Calculations on HfS3 [P21/m] with r²SCAN+rVV10 yield an a of 5.102 Å, a unit-cell parameter b of 3.596 Å, a lattice constant c of 8.987 Å and an interaxial angle β in the conventional cell of 97.43 °. In the lab, it shows a = 5.114, b = 3.608, c = 8.974 Å (monoclinic ZrSe3-type, powder XRD, on the paper's own axes).

Calculations on ZnAl2SeTe3 [P1] with HSEsol yield a theoretical energy gap of 2.39 eV.

With DFT-LDA, we obtain for the (110) surface of LaCoPdP2 [P4/nmm] (8.2 Å film) a density of states N(E) averaged over approximately EF ± 0.2 eV of 0.674 states/eV per atom.

With optPBE-vdW, we obtain for BaCoRhGe2 (100) [I-4m2] (4.1 Å film) a vacuum work function of 4.46 eV.